Simulation summary

Formula	Space group	Case	experiment	Method	Remark	Result
CaAlSi	I41md	-	-	r2SCAN	-	electronic density of states near the Fermi level (within about 0.2 eV) 0.336 states/eV per atom; directionally averaged bare plasma frequency 3.965 eV; in-plane Drude plasma frequency 4.158 eV; c-axis unscreened plasma energy 3.546 eV; directionally averaged resistivity–mean free path product 19.72 10⁻¹⁶ Ω m²; basal-plane resistivity scaling figure of merit (ρ0λ) 18.43 10⁻¹⁶ Ω m²
Cu2ZnI4	I-42m	under uniaxial strain of +2% in the [100] direction	Cu2ZnI4 (I-42m): band gap = 3.1 eV (film, optical absorption)	r2SCAN+D3(BJ)-ATM	-	theoretical minimum direct energy gap 2.163 eV
HfTiMoPt	P4mm	-	-	r2SCAN	-	softest optical mode frequency at q = 0 (negative if unstable) 100.7 1/cm
cinnabar (HgS)	P3221	shear strain of +2.25% between the [0001] and [1-100] directions	-	r2SCAN+D3(BJ)	-	softest optical mode frequency at q = 0 (negative if unstable) 36.39 1/cm
In3GaP3Sb	R3m	-	-	r2SCAN	-	ρ 4.929 g/cm^3; mean nearest-neighbor separation 2.518 Å; a-axis length 4.218 Å; c 41.25 Å; average of the 4 shortest interatomic distances from the P site 2.554 Å
Ti3Ir	Cmcm	-	Ti3Ir (A15, Pm-3n): band gap = 0 eV (a metal, no gap)	HSE06	-	theoretical E_gap 0.00 eV
FeNbO4	Pnc2	-	-	HSE06	not the ground state	largest local spin magnetic moment μ_spin 4.192 μ_B
Pd3PtAg2S6	P-3m1	at a pressure of 4 GPa	-	HSE06	-	a-axis length 6.916 Å; c 5.147 Å; ρ 7.183 g/cm^3; mean nearest-neighbor separation 2.390 Å; shortest S–X distance (X in the first shell) 2.308 Å; first-shell S bond distance (max.) 2.381 Å
Na2BaSiSe4	I-42m	-	-	BLYP	-	orientationally averaged effective hole mass (harmonic average) 1.043 m₀
Hf2ZrGa3	Cmmm	-	-	rMS-RPBEl	-	theoretical E_gap 0.00 eV
CsAuF6	R-3m	-	-	PBE0-1/3+SOC	-	theoretical E_gap 6.46 eV
Sr3In2O6	I4/mmm	-	-	MS-B86bl	doubtful: it includes the strain energy of another functional's geometry	formation energy -2.07 eV per atom